Simulation summary

BaPdSn (space group P63/mmc) | vdW-DF-C09 | calculated bandgap 0.00 eV
RbSbO2 (space group No. 15) | DD-r2SCANH | calculated bandgap 4.43 eV
KIrO2 (space group No. 194) | hybrid DFT (HSE06) | calculated bandgap 3.33 eV
r-BN (space group R3m), at 4.5 GPa | hybrid DFT (HSE06) | calculated bandgap 5.17 eV; vs experiment: BN (3-layer polytype, R3m) at ambient pressure: optical gap = 5.95 eV (8 K, micro-photoluminescence)
AuPd2Sn (space group No. 119) | HISS+SOC | calculated bandgap 0.00 eV
Y2MgAl (space group P4/mmm), on the lattice of Y2ZnAl | hybrid DFT (HSE06) | calculated bandgap 0.00 eV
Ag2CdSnS4 (space group Pm) | hybrid DFT (HSE06) | calculated bandgap 0.60 eV
AgNi2Ga (space group No. 123) | HISS | calculated bandgap 0.00 eV
Li4SrAs2 (space group No. 166) | r2SCAN+D3(BJ) | calculated bandgap 1.29 eV
cubic perovskite BaFeO3, at 3 GPa | rSCAN | calculated bandgap 0.00 eV
B2NP (space group No. 31) | HISS | calculated bandgap 1.63 eV
NbFe4Pd (space group No. 216) | PBEsol+SOC | calculated bandgap 0.00 eV